Calculated properties

According to rVV10, C4H4Cl2HgN2 (C2/c, #15) has a volume of 13 Å³/atom. At the rVV10 level, C14H6Br2O2 (P-1, #2) (at 6 gigapascals) shows a volume of 9 Å³/atom. Experiment gives C14H6Br2O2 (P-1) at ambient pressure a volume of 11.91 Å³/atom (100 K, diffraction). According to DFT-LDA, Pd5IrSi3 (I-4m2, #119) has a volume of 15 Å³/atom. According to HSE06+D3, C9H3Cl2NO2S (C2/c) (at 4.5 GPa) has a volume of 11 Å³/atom. Experiment gives C9H3Cl2NO2S (C2/c) at ambient pressure a volume of 13.11 Å³/atom (120 K, diffraction). According to GGA-PBEsol, Cu3YLa2O6 (C2/m, #12) has a volume of 17 Å³/atom. According to GGA-PBEsol, ordered SnZnSe0.5Te1.5 (P3m1, #156) has a volume of 33 Å³/atom. According to GGA-PBEsol, Sn4GaCu3Sr2 (P-4m2, #115) has a volume of 22 Å³/atom. At the BEEF-vdW level, W2Mo2S5Te3 (P3m1) shows a volume of 22 Å³/atom. According to PET-OMat-S (machine-learned potential), Ni3Pt2V3Mn2 (P4/mmm, #123) has a volume of 13 Å³/atom. According to r²SCAN, CrB-type VB (Cmcm) (-4.5% uniaxial strain along [010]) has a volume of 9 Å³/atom. In the lab, unstrained VB (Cmcm) shows a volume of 9.43 Å³/atom (diffraction). At the vdW-DF3-opt1 level, GeP4S7 (P-3m1, #164) shows a volume of 18 Å³/atom. At the r²SCAN level, Cu2CsP (I4_1/amd, #141) (at 2 gigapascals) shows a volume of 28 Å³/atom. According to HSE, Gd6As2P3Te (C2/m, #12) has a volume of 25 Å³/atom. According to SevenNet-l3i5 (machine-learned potential), Ni7Ag (R-3m, #166) has a volume of 12 Å³/atom. At the MACE-MPA-0 (machine-learned potential) level, Sn5Cd2S7 (R3m, #160) shows a volume of 32 Å³/atom. At the r²SCAN level, bismuth(III) fluoride (P6_3/mmc, #194) (at 7.5 gigapascals) shows a volume of 12 Å³/atom. In the lab, BiF3 (Fm-3m) at ambient pressure shows a volume of 12.09 Å³/atom (295 K, diffraction).